Calculated properties

HSE06+D3 run on trigonal Mg2VI6 [P-31m, no. 162], two-dimensional crystal, number of layers: 1 finished: cleavage energy = 0.14 J/m2
HSE06 run on tetragonal CsRbCd2Sb2 [P4mm, no. 99], sodium substitutional on cadmium, substitution level 1/8 (remark: doubtful: it includes the strain energy of another functional's geometry) finished: ΔE_sub = 0.02 eV
GGA-PBEsol run on rhombohedral PbHfO3 [R3c, no. 161], aluminum substitutional on lead, substitution level 1/6 finished: total magnetic moment per cell = 1 μ_B, max. atomic spin moment m_s = 0.159 μ_B
HSE06+D3(BJ) run on trigonal TiPtS3Te [P3m1, no. 156] finished: electronic density of states near the Fermi level (within about 0.4 eV) = 0.256 states/eV per atom
DD-RSH-CAM run on alpha-GeSe [Pnma], Cd substituting for Ge, 1 in 16 finished: calculated widest DOS gap near the Fermi level E_F = 1.259 eV, calculated gap between the highest occupied and lowest unoccupied levels = 1.259 eV [expt.: undoped GeSe (Pnma): band gap 1.13 eV (single crystal, room-temperature absorption)]
r²SCAN run on monoclinic Au2Ag7Ga2 (110) [C2/m, no. 12], film 4.6 angstroms in thickness finished: electronic density of states near the Fermi level (within about 0.2 eV) = 0.332 states/eV per atom
GGA-PBEsol run on orthorhombic RhPtPdSn [Pmmm, no. 47], neutral tin monovacancy, 32-atom simulation cell, with respect to the elemental phases finished: energy of formation = 3.91 eV
r²SCAN+rVV10 run on hexagonal Fe3GeTe2 [P63/mmc, no. 194], two-dimensional crystal, number of layers: 1 finished: cleavage energy = 0.43 J/m2
GGA-PBEsol run on orthorhombic MgPdAu6 (110) [Fmmm, no. 69], film 7.0 angstroms in thickness finished: electronic density of states near the Fermi level (within about 0.2 eV) = 0.397 states/eV per atom
GGA-PBEsol run on Cs4CrTe4 [I-42m] finished: mean atomic volume = 46.5 A^3/atom
GGA-PBEsol run on Ti2Co3Al2 [R3m], (11-20) surface, 6.9 Å film (remark: doubtful: two programs disagree under PBEsol) finished: spin polarisation of the electronic states near the Fermi level = -11.23 %
TPSS run on monoclinic MnFeB8 [P2/m, no. 10] (remark: doubtful: it includes the strain energy of another functional's geometry) finished: mixing enthalpy with respect to Pnnm MnB4 and Pnnm FeB4 = -3.035 meV atom⁻¹
optB86b-vdW run on tetragonal Ru2NiAl2 (110) [I4mm, no. 107], film 8.3 angstroms in thickness finished: electronic density of states near the Fermi level (within about 0.2 eV) = 0.992 states/eV per atom
r²SCAN run on tetragonal Ta5Pd (101) [P4/mmm, no. 123], film 12.4 angstroms in thickness finished: average nearest-neighbor distance = 2.737 angstrom, film thickness t from the outermost nuclear positions = 11.04 angstrom, minimum atomic pair distance r_min = 2.617 angstrom
r²SCAN+rVV10 run on tetragonal Fe2Al (110) [I41/amd, no. 141], film 6.3 angstroms in thickness (remark: doubtful: it includes the strain energy of another functional's geometry) finished: surface energy γ = 2.54 J/m2
HSE06 run on BaNiO2 [Cmcm] finished: calculated smallest valence-to-conduction band gap at the same k-point = 2.678 eV